Within HSE06@PBE, an AlAsN2O(010) slab (#9) (8.7 Å film) is found to have an E_vac − E_VBM of 7.29 eV.

Within r2SCAN, a nanosheet of chromium(III) oxychloride (#59) (3 layers) is found to have an E_vac − E_VBM of 6.42 eV.

Within PBE+D3(BJ), the (110) surface of CuAlTe2 (I-42d) (10.8 Å film) is found to have an E_vac − E_VBM of 5.00 eV.

Within TPSS, a rock-salt lead(II) telluride(001) slab (#225) (12.9 Å film) (remark: doubtful: the k-points may have missed a band edge, or a crossing of bands) is found to have an E_vac − E_VBM of 4.58 eV. In the lab, PbTe (Fm-3m) shows an ionisation energy of 5 eV (photoemission threshold).

The (001) face of titania(B) (#12) (12.5 Å film) was studied in PBE, where its E_vac − E_VBM equals 7.04 eV. Experimentally, TiO2 (P42/mnm) has an ionisation energy of 7.36 eV (single crystal, (001) face, photoelectron spectroscopy).

Within r2SCAN+rVV10, a HgP4(010) slab (#14) (7.8 Å film) is found to have an E_vac − E_VBM of 5.07 eV.

A nanosheet of In2Se5 was studied in AM05, where its E_vac − E_VBM equals 5.36 eV.

a CdHgS4Zn2(11-20) slab (#156) (7.9 Å film) was studied in PBE, where its E_vac − E_VBM equals 5.97 eV.

The (100) surface of Ag2S (P43212) (8.9 Å film) was studied in r2SCAN, where its E_vac − E_VBM equals 5.68 eV.

a theta-aluminum oxide(100) slab (22.9 Å film) was studied in HSE06@PBE, where its E_vac − E_VBM equals 8.15 eV.

Within PBE+D3(BJ), a sheet of Sb4Se3Te3 (C2/m) (1 layer) is found to have an E_vac − E_VBM of 5.08 eV.

Within LDA, a nanosheet of Hf3SSe5 (#146) (1 layer) is found to have an E_vac − E_VBM of 5.87 eV.